At the PBE+D3(BJ) level, orthorhombic Al2AsSbO8 [No. 16] (keeping the Al2AsPO8 lattice) shows a hole eff. mass (directional harmonic avg.) of 3.663 m₀. According to PBE+D3(BJ), delafossite copper aluminum oxide [No. 166] (remark: doubtful) has a hole eff. mass (directional harmonic avg.) of 2.043 m₀. In experiments on CuAlO2 (R-3m), the hole mass is 0.6 m_e (delafossite 3R, single crystal, in the basal plane, 300 K, ARPES). At the DFT-r2SCAN level, tetragonal Y2GaN3 [No. 139] shows a hole eff. mass (directional harmonic avg.) of 0.399 m₀. According to DFT-PBE, In2Al3As5 [C2] (-2% biaxial strain in the (001) plane) has a hole eff. mass (directional harmonic avg.) of 0.160 m₀, a total energy per atom referenced to zero strain of 7.136 meV atom⁻¹ and an average in-plane stress (tensile positive) of -2.264 GPa.